First-principles data

In2LaMg2Zn2 [R-3m]; r²SCAN (remark: metallic, and in good metals electrons carry most of the heat); bulk over shear modulus 1.41; longitudinal sound speed 4.42 km/s; transverse sound speed 2.67 km/s; mean sound speed 2.95 km/s; Debye temperature 307 K; minimum lattice thermal conductivity 0.66 W/(m K)
KNpO2(NO3)3 [C2/c]; r²SCAN+U; electrons per atom (filled shells, N 2p) 1.8; band centre from the valence band top (filled shells, N 2p) -7.74 eV; electrons per atom (filled shells, O 2p) 4.4; band centre from the valence band top (filled shells, O 2p) -3.03 eV
La6SiSn2 [Amm2]; r²SCAN; nearest neighbours (La–Si) 3.07 Å; nearest neighbours (La–La) 3.10 Å; nearest neighbours (La–Sn) 3.28 Å
GeHg2Te4 [I-4]; r²SCAN+rVV10; electron density of states mass 0.071 m_e; effective density of conduction states at 300 K 4.7e+17 per cm³; distance to the next conduction band 1.00 eV; hole mass 0.40 m_e; hole density of states mass 0.95 m_e; effective density of valence states at 300 K 2.3e+19 per cm³ [measured: hole mass 0.21 m_e (polycrystal, 323 K, density-of-states mass from Seebeck and Hall data)]
B2LaRh2 [I4/mmm]; r²SCAN; absorption of a small sphere in water (400 to 700 nm) 16 μm²/μm³; absorption of a small sphere in water (700 to 1350 nm) 5.7 μm²/μm³
Ba4Si5Zn3 [P-6m2]; r²SCAN; elastic constant (C11) 83.4 GPa; elastic constant (C13) 29.6 GPa; elastic constant (C33) 87.9 GPa; elastic constant (C44) 34.4 GPa
SrMgOsO6 [P312]; r²SCAN; electrons per atom (filled shells, Os 5d) 4.6; band centre from the valence band top (filled shells, Os 5d) -5.42 eV; electrons per atom (filled shells, O 2p) 4.9; band centre from the valence band top (filled shells, O 2p) -1.90 eV
Bi2Cs2EuSr [P-4m2]; r²SCAN+rVV10; sizes of spin moments (with spin-orbit coupling, Eu) 6.94 μB
Fe4Mo6O24Zn3 [P-1]; r²SCAN+U; formation energy -1.8 eV per atom
CaF6Pd [R-3]; r²SCAN; hole mass (in the ab plane) 7.5 m_e; hole mass (along c) 6.2 m_e
Ge2HNi6 [Fm-3m]; r²SCAN; interband ε2 (0.5 eV) 8.7; interband ε2 (0.75 eV) 21; interband ε2 (1 eV) 39; interband ε2 (1.25 eV) 74; interband ε2 (1.5 eV) 51; interband ε2 (2 eV) 22
TmPt2Si2 [I4/mmm]; r²SCAN; electrons per atom (filled shells, Tm 5d) 2.1; band centre from the Fermi level (filled shells, Tm 5d) -3.21 eV; electrons per atom (filled shells, Pt 5d) 9.0; band centre from the Fermi level (filled shells, Pt 5d) -4.45 eV; electrons per atom (filled shells, Si 3p) 3.0; band centre from the Fermi level (filled shells, Si 3p) -4.61 eV
CdCu2SSe3Si [Cm]; r²SCAN; electron density of states mass 0.14 m_e; effective density of conduction states at 300 K 1.4e+18 per cm³; distance to the next conduction band 1.03 eV; hole mass 0.87 m_e; hole density of states mass 1.8 m_e; effective density of valence states at 300 K 6.2e+19 per cm³
Ba2BiO6Rh [Fm-3m]; r²SCAN; field gradient Vzz (Ba) 0.00 ×10²¹ V/m²; field gradient Vzz (Bi) 0.00 ×10²¹ V/m²; field gradient Vzz (Rh) 0.00 ×10²¹ V/m²; field gradient Vzz (O) 10.2 ×10²¹ V/m²; field gradient's asymmetry (O) 0.00; quadrupole coupling size (O) 6.33 MHz
O3Tb2 [P-3m1]; r²SCAN shifted to the HSE06 gap; refractive index at 589 nm (across c) 2.05; refractive index at 589 nm (along c) 2.01 [measured: O3Tb2 (Ia-3): refractive index 1.94 (ceramic), refractive index 1.964 (at 589 nm, only one index listed)]
Ta4Ti5W2 [P-1]; r²SCAN (remark: metallic, and in good metals electrons carry most of the heat); bulk over shear modulus 3.76; longitudinal sound speed 4.31 km/s; transverse sound speed 1.91 km/s; mean sound speed 2.16 km/s; Debye temperature 249 K; minimum lattice thermal conductivity 0.68 W/(m K)